First-principles data

InCu₂Sn₄ [R3̄m]; PBEsol; V/N: 23 Å3/atom
LaAg₂InO₂Se₂ [P4mm]; LAK; V/N: 20 Å3/atom
Bi₂YS₄Cl [C2/m], under 0.5 GPa; PET-OMat-S (machine-learned potential); V/N: 25 Å3/atom
MnB₄ [Pnnm], [001] axis strained uniaxially by -0.75%; PBEsol; V/N: 7 Å3/atom; vs experimental value: unstrained MnB4 (C2/m): volume = 7.33 Å³/atom (diffraction)
TaNi₇ [Fm3̄m]; PBEsol; V/N: 11 Å3/atom
hcp Ni, [0001] axis strained uniaxially by -1.5%; PBEsol; V/N: 10 Å3/atom; vs experimental value: unstrained Ni (Fm-3m): volume = 10.94 Å³/atom (diffraction)
tetragonal CHN [I4mm], at 2 GPa; r2SCAN+D3(BJ); V/N: 11 Å3/atom
hexachlorobenzene (C₆Cl₆), (100)-plane biaxial strain: -0.5%; r2SCAN+D3(BJ); V/N: 18 Å3/atom
Au₅Zn [P6̄2m], [0001] axis strained uniaxially by -0.5%; PET-OMat-S (machine-learned potential); V/N: 17 Å3/atom
Sr₂Zr₃O₈ [C2/m]; r2SCAN; V/N: 15 Å3/atom
AuHg2GaTe4 [I-4]; PBEsol; V/N: 32 Å3/atom
Nb₅B₆ [Cmmm], (001)-plane biaxial strain: -1%; MACE-MPA-0 (machine-learned potential); V/N: 11 Å3/atom
Ag₂O₃ [Fdd2]; MACE-MPA-0 (machine-learned potential); V/N: 13 Å3/atom; vs experimental value: volume = 12.36 Å³/atom (diffraction)
HfPt₂S₂Se₄ [P3m1], (0001)-plane biaxial strain: -0.8%; rev-vdW-DF2; V/N: 22 Å3/atom
Mg₂ScN [R3̄m]; r2SCAN+SOC; V/N: 18 Å3/atom
C4Br4S3 [P-1]; r2SCAN+D3(BJ); V/N: 23 Å3/atom